{"compound": "Cu4Zr2Se3S3", "space_group": "Cm", "system": "-1.5% biaxial strain in the (001) plane", "method": "MN15", "theoretical minimum direct energy gap [eV]": 2.879}
{"compound": "CaHfIr2Al", "space_group": "I-4m2", "method": "HSE06 hybrid DFT", "lowest Γ-point phonon frequency excluding acoustic modes (imaginary reported as negative) [cm-1]": 106.1}
{"compound": "TiFeNiAl", "space_group": "F-43m", "method": "HSE03", "remark": "doubtful", "net magnetic moment μ [Bohr magnetons per atom]": 0.25}
{"compound": "ordered Cd0.75Hg0.25Te", "space_group": "R3m", "system": "uniaxial strain ∥ [1-100]: +2.25%, transverse dimensions constant", "method": "r2SCAN meta-GGA", "lowest Γ-point phonon frequency excluding acoustic modes (imaginary reported as negative) [cm-1]": 20.19}
{"compound": "Ca6S5Se", "space_group": "C2/m", "system": "-3% strain applied along the [100] axis", "method": "GGA-PBEsol", "elastic strain energy [meV per atom]": 5.906, "uniaxial stress (tension positive) [GPa]": -2.736}
{"compound": "CsTiO6Cl", "space_group": "P312", "system": "+2.4% equibiaxial strain in (0001)", "method": "r2SCAN+D3(BJ)-ATM", "elastic strain energy [meV per atom]": 13.31, "average in-plane stress (tensile positive) [GPa]": 5.632}
{"compound": "ZrAuCu2", "space_group": "Pmm2", "method": "WC", "electronic DOS in a window of about ±0.2 eV centered on the Fermi energy [states/eV per atom]": 0.543, "average Fermi velocity [10⁵ m/s]": 4.727}
{"compound": "Li2TiF6", "space_group": "Fm-3m", "measured": "Li2TiF6 (P42/mnm): volume = 10.64 Å³/atom (diffraction)", "method": "HSE06 hybrid DFT", "mean atomic volume [Å3/atom]": 12.6}